TiSiC2 [P3m1] (-0.5% biaxial strain in the (11-20) plane) was studied in DFT-PBEsol, where its a-axis lattice constant equals 3.185 angstrom, its c equals 20.94 angstrom, its mass per unit volume equals 3.595 g/cm3, its average distance from each atom to its closest neighbor equals 1.925 angstrom, its shortest Ti–X distance (X in the first shell) equals 1.968 angstrom and its distance from titanium to the furthest atom in its first coordination sphere equals 2.079 angstrom.
Experimentally, TaPbS2 (P63/mmc) has a = 3.3 Å (hexagonal). Within DFT-r2SCAN, the tantalum lead sulfide TaPbS2 [#194] is found to have an a-axis lattice constant of 3.362 angstrom, a c of 17.87 angstrom, a mass per unit volume of 8.587 g/cm3 and an average distance from each atom to its closest neighbor of 2.590 angstrom.
In experiments on TiNBr (Pmmn), a = 3.349, b = 3.927 Å (quoted experiment, on the paper's own axes). Within PBE+D3(BJ), alpha-TiNBr [#59] is found to have an a-axis lattice constant of 3.347 angstrom, a lattice constant b of 3.925 angstrom, a c of 8.265 angstrom, a mass per unit volume of 4.336 g/cm3, an average distance from each atom to its closest neighbor of 2.199 angstrom and a shortest N–X distance (X in the first shell) of 2.000 angstrom.
Within DFT (LDA), the strontium titanium tin oxide Sr2TiSnO6 [#99] is found to have an a-axis lattice constant of 5.554 angstrom, a c of 3.971 angstrom, a mass per unit volume of 5.935 g/cm3, an average distance from each atom to its closest neighbor of 2.077 angstrom, a shortest Sn–X distance (X in the first shell) of 1.978 angstrom and a distance from tin to the furthest atom in its first coordination sphere of 2.011 angstrom.
Within PBE+U, the barium cobalt chromium fluoride BaCoCrF7 [#15] is found to have an a-axis lattice constant of 9.509 angstrom, a lattice constant b of 9.569 angstrom, a c of 7.552 angstrom and a conventional-cell β of 123.5 deg.
the Gd-Pt-In compound GdPt2In7 [#139] was studied in PBE+U, where its a-axis lattice constant equals 4.656 angstrom and its c equals 21.86 angstrom.
Measurements on Rh2Sn (Pnma) find a = 5.52, b = 4.221, c = 8.209 Å (diffraction, on the paper's own axes). the Rh-Sn compound Rh2Sn [#62] was studied in DFT-r2SCAN, where its a-axis lattice constant equals 5.553 angstrom, its lattice constant b equals 4.229 angstrom, its c equals 8.064 angstrom, its mass per unit volume equals 11.38 g/cm3, its average distance from each atom to its closest neighbor equals 2.659 angstrom and its shortest Sn–X distance (X in the first shell) equals 2.647 angstrom.
Within DFT-PBE, Hf2CN [#5] ((001) biaxial strain, ε = +2.25%) is found to have an a-axis lattice constant of 5.761 angstrom, a lattice constant b of 9.978 angstrom, a c of 5.586 angstrom, a mass per unit volume of 12.66 g/cm3, an average distance from each atom to its closest neighbor of 2.308 angstrom and a shortest C–X distance (X in the first shell) of 2.300 angstrom.
Measurements on ZrS (P-6m2) find a = 3.446, c = 3.445 Å (powder). WC-type ZrS was studied in DFT-PBEsol, where its a-axis lattice constant equals 3.413 angstrom, its c equals 3.429 angstrom, its mass per unit volume equals 5.917 g/cm3 and its average distance from each atom to its closest neighbor equals 2.612 angstrom.
Within DFT-r2SCAN, the titanium sulfide Ti5S8 [#12] ((001) biaxial strain, ε = +1.2%) is found to have an a-axis lattice constant of 11.68 angstrom, a lattice constant b of 6.964 angstrom, a c of 8.247 angstrom, a mass per unit volume of 3.429 g/cm3, an average distance from each atom to its closest neighbor of 2.425 angstrom and a shortest S–X distance (X in the first shell) of 2.384 angstrom.
Ta2Nb3C2N3 [#38] ((001) biaxial strain, ε = +3.6%) was studied in DFT-r2SCAN, where its a-axis lattice constant equals 2.970 angstrom, its lattice constant b equals 3.104 angstrom, its c equals 25.33 angstrom, its mass per unit volume equals 10.05 g/cm3, its average distance from each atom to its closest neighbor equals 2.257 angstrom and its shortest N–X distance (X in the first shell) equals 2.228 angstrom.
Within DFT-PBEsol, ordered Hf0.2Zr0.8N [#87] (-1% uniaxial deformation along [001]) is found to have an a-axis lattice constant of 7.195 angstrom, a c of 4.492 angstrom, a mass per unit volume of 8.760 g/cm3, an average distance from each atom to its closest neighbor of 2.243 angstrom, a shortest N–X distance (X in the first shell) of 2.239 angstrom and a distance from nitrogen to the furthest atom in its first coordination sphere of 2.302 angstrom.
SiGe [Pmm2] was studied in DFT-r2SCAN, where its a-axis lattice constant equals 3.923 angstrom, its lattice constant b equals 3.925 angstrom, its c equals 16.63 angstrom, its mass per unit volume equals 3.919 g/cm3, its average distance from each atom to its closest neighbor equals 2.391 angstrom and its minimum Si–neighbor distance d_min equals 2.368 angstrom.
the calcium nickel oxide CaNi2O4 [#88] was studied in DFT-PBEsol, where its a-axis lattice constant equals 5.607 angstrom, its c equals 9.452 angstrom, its mass per unit volume equals 4.949 g/cm3, its average distance from each atom to its closest neighbor equals 1.890 angstrom, its shortest Ca–X distance (X in the first shell) equals 2.405 angstrom and its distance from calcium to the furthest atom in its first coordination sphere equals 2.431 angstrom.
Within DFT (LDA), the zirconium niobium nitride ZrNbN2 [#141] ((001) biaxial strain, ε = +3%) is found to have an a-axis lattice constant of 4.578 angstrom, a c of 8.776 angstrom, a mass per unit volume of 7.660 g/cm3, an average distance from each atom to its closest neighbor of 2.185 angstrom, a shortest Nb–X distance (X in the first shell) of 2.177 angstrom and a distance from niobium to the furthest atom in its first coordination sphere of 2.289 angstrom.
Within rev-vdW-DF2, the molybdenum vanadium sulfide MoVS4 [#187] ((0001) biaxial strain, ε = +3%) is found to have an a-axis lattice constant of 3.259 angstrom, a c of 11.94 angstrom, a mass per unit volume of 4.161 g/cm3, an average distance from each atom to its closest neighbor of 2.405 angstrom, a shortest V–X distance (X in the first shell) of 2.380 angstrom and a distance from vanadium to the furthest atom in its first coordination sphere of 2.380 angstrom.
As measured, InN (P63mc) has a = 3.545 Å (300 K) and a density of 6.81 g/cm³ (298 K). Within DFT-PBE, wurtzite InN is found to have an a-axis lattice constant of 3.584 angstrom, a c of 5.795 angstrom, a mass per unit volume of 6.638 g/cm3, an average distance from each atom to its closest neighbor of 2.185 angstrom and a minimum In–neighbor distance d_min of 2.185 angstrom.
Within DFT-r2SCAN, the cadmium mercury sulfide Cd2HgS3 [#119] ((001) biaxial strain, ε = -2%) is found to have an a-axis lattice constant of 4.095 angstrom, a c of 18.18 angstrom, a mass per unit volume of 5.681 g/cm3, an average distance from each atom to its closest neighbor of 2.543 angstrom, a shortest Cd–X distance (X in the first shell) of 2.538 angstrom and a distance from cadmium to the furthest atom in its first coordination sphere of 2.542 angstrom.
Within DFT-PBE, the Pt-Ni-Al compound PtNiAl2 [#31] (-4.5% uniaxial deformation along [010]) is found to have an a-axis lattice constant of 4.208 angstrom, a lattice constant b of 4.984 angstrom, a c of 5.242 angstrom, a mass per unit volume of 9.297 g/cm3, an average distance from each atom to its closest neighbor of 2.524 angstrom and a shortest Al–X distance (X in the first shell) of 2.490 angstrom.
ordered In0.5Ga0.5Sb [#156] (under 0.5 GPa pressure) was studied in DFT-PBE, where its a-axis lattice constant equals 4.512 angstrom, its c equals 7.451 angstrom, its mass per unit volume equals 5.411 g/cm3, its average distance from each atom to its closest neighbor equals 2.734 angstrom, its shortest In–X distance (X in the first shell) equals 2.811 angstrom and its distance from indium to the furthest atom in its first coordination sphere equals 2.861 angstrom.
Within DFT-PBEsol, ordered TiNbSi1.25Ge0.75 [#6] is found to have an a-axis lattice constant of 8.804 angstrom, a lattice constant b of 3.550 angstrom, a c of 8.839 angstrom, a mass per unit volume of 6.233 g/cm3, an average distance from each atom to its closest neighbor of 2.572 angstrom and a conventional-cell β of 117.3 deg.
ordered LiCl0.5Br0.5 [#38] was studied in DFT-PBEsol, where its a-axis lattice constant equals 3.596 angstrom, its lattice constant b equals 3.451 angstrom, its c equals 12.56 angstrom, its mass per unit volume equals 2.754 g/cm3 and its average distance from each atom to its closest neighbor equals 2.558 angstrom.
Within DFT-PBE, Cs2Pb2Cl3I3 [P-4m2] (at 3 GPa) is found to have an a-axis lattice constant of 5.809 angstrom, a c of 11.83 angstrom, a mass per unit volume of 4.855 g/cm3, an average distance from each atom to its closest neighbor of 3.080 angstrom, a shortest I–X distance (X in the first shell) of 2.967 angstrom and a distance from iodine to the furthest atom in its first coordination sphere of 3.195 angstrom.
Within DFT-PBEsol, AlBN2 [#115] is found to have an a-axis lattice constant of 2.796 angstrom, a c of 4.126 angstrom, a mass per unit volume of 3.389 g/cm3, an average distance from each atom to its closest neighbor of 1.693 angstrom, a shortest B–X distance (X in the first shell) of 1.643 angstrom and a distance from boron to the furthest atom in its first coordination sphere of 1.643 angstrom.